GGA-PBEsol run on trigonal MgCd2ZnS4 [P3m1], -2.4% uniaxial strain parallel to [11-20] finished: static k value = 9
GGA-PBE run on wurtzite aluminium nitride [P6_3mc], +2.4% uniaxial strain parallel to [11-20] finished: static k value = 9 [expt.: unstrained AlN (wurtzite, P63mc): static permittivity 8.5 (300 K)]
GGA-PBE run on GaInO3 [P63/mmc], on the lattice of ScInO3 (remark: doubtful) finished: static k value = 19
GGA-PBEsol run on trigonal Mg4SnSiO8 [P3m1], +1.5% uniaxial strain parallel to [0001] finished: static k value = 11
GGA-PBE run on cubic perovskite potassium trifluoromagnesate, (110) biaxial strain, ε_∥ = +1%, ε_⊥ = 0 finished: static k value = 7 [expt.: unstrained KMgF3 (Pm-3m): static permittivity 5.39 (single crystal, infrared reflectivity at room temperature)]
GGA-PBE run on wurtzite gallium mononitride, under 9 GPa pressure finished: static k value = 10 [expt.: GaN (wurtzite, P63mc) at ambient pressure: static permittivity 8.9 (298 K)]
GGA-PBEsol run on rhombohedral GaAl3O6 [R-3], -1% (0001) biaxial strain finished: static k value = 10
GGA-PBE run on tetragonal PbSi9 [I-4] (remark: doubtful) finished: static k value = 16
PBE+D3(BJ) run on 3R-moly disulfide [R3m], (0001) biaxial strain, ε_∥ = +1%, ε_⊥ = 0 finished: static k value = 13 [expt.: unstrained MoS2 (2H, P63/mmc): static permittivity 6.28 (along c, infrared reflectivity)]
GGA-PBE run on cubic Ba2ZrTiO6 [Fm-3m] finished: static k value = 264
GGA-PBEsol run on Lu2Si2O7 [C2/m], +2.4% uniaxial strain along [100], other dimensions held finished: static k value = 9
GGA-PBE run on tetragonal Li6O2ClBr [P4/mmm], +3.6% [001] uniaxial strain, lateral dimensions fixed finished: static k value = 18